D022 Pd3Nb; PET-OMAD-S (machine-learned potential); bulk elastic modulus 209 GPa
half-Heusler CoNbSb; PET-OMAD-S (machine-learned potential); speed of sound (longitudinal, polycrystalline) 4.956 km s⁻¹; transverse sound velocity v_t of the polycrystalline aggregate 2.309 km s⁻¹; Debye temperature from elastic constants 300.2 K
VTiCN [P3m1]; HSE03; net magnetic moment μ 0.40 Bohr magnetons per atom
Ba2N [R-3m], (0001) biaxial strain, ε = +2%; GGA-PBEsol; ρλ perpendicular to the c-axis 24.36 10⁻¹⁶ Ω m²; (ρλ)_c 90.18 10⁻¹⁶ Ω m²; strain energy 4.747 meV/atom; mean in-plane stress (negative in compression) 1.204 GPa
RuTaN [P4/nmm]; PET-OMAD-S (machine-learned potential); G_VRH 154.2 GPa; Young's modulus (Voigt–Reuss–Hill average) 395.4 GPa; c11 511.1 GPa; c12 274.3 GPa; c13 190.9 GPa; c33 420.4 GPa
TaCu3S4 [I-42m]; GGA-PBEsol (remark: without LO-TO splitting); top zone-centre optical mode 411 1/cm [observed: TaCu3S4 (P-43m): highest zone-centre phonon 413 cm⁻¹ (nanostructure, Raman)]
1T-SnS2, under 4.5 GPa pressure; PET-OMat-S+D3(BJ) (machine-learned potential); atomic volume 20.2 Å³ per atom
CaF2 [Fm-3m], at 2 GPa; GGA-PBE; m_e* 0.56 m_e